{"compound": "Sc2TaVO8", "space_group": "I-4", "system": "-2% biaxial strain in the (001) plane", "method": "r2SCAN", "lattice parameter a [Å]": 4.837, "cell length c [Å]": 10.70, "ρ [g/cm3]": 5.968, "mean distance to the closest neighbouring atom [Å]": 1.853, "shortest O nearest-neighbour distance [Å]": 1.721, "first-shell O bond distance (max.) [Å]": 2.225}
{"compound": "Pb2Hg3S5", "space_group": "I-4m2", "system": "under biaxial strain of -3% in the (001) plane, other dimensions fixed", "method": "PBEsol", "theoretical band gap E_g [eV]": 0.6}
{"compound": "2H-tungsten diselenide", "system": "under biaxial strain of +1% in the (0001) plane, other dimensions fixed", "method": "GLLB-SC", "harmonic average of the effective mass of holes over crystal directions [m_e]": 0.821, "experiment": "WSe2 (single layer, P63/mmc): hole mass = 0.54 m_e (monolayer, film, ARPES)"}
{"compound": "MgCdSSe", "space_group": "P3m1", "system": "-2.4% biaxial strain in the (10-10) plane", "method": "PBE", "cell length c [Å]": 6.703, "ρ [g/cm3]": 3.998, "mean distance to the closest neighbouring atom [Å]": 2.529, "shortest Cd nearest-neighbour distance [Å]": 2.547, "first-shell Cd bond distance (max.) [Å]": 2.626, "(10-10) out-of-plane strain [%]": 2.500}
{"compound": "ZnCdSn2O6", "space_group": "Cm", "method": "SevenNet-l3i5 (machine-learned potential)", "bulk modulus [GPa]": 56}
{"compound": "HfPtS2Se2", "space_group": "Pm", "method": "PBEsol", "electron effective mass [m_e]": 0.49}
{"compound": "PtNi7Si8", "space_group": "Cm", "method": "r²SCAN+rVV10", "mean atomic volume [A^3/atom]": 12}
{"compound": "AuNi2Sn", "space_group": "Fm-3m", "system": "using the PdNi2Sn cell parameters", "method": "revPBE", "electronic DOS in a window of about ±0.2 eV centered on the Fermi energy [states/eV per atom]": 0.559, "average v_F [10⁵ m/s]": 6.320, "maximum atom-resolved spin moment [μ_B]": 0.000}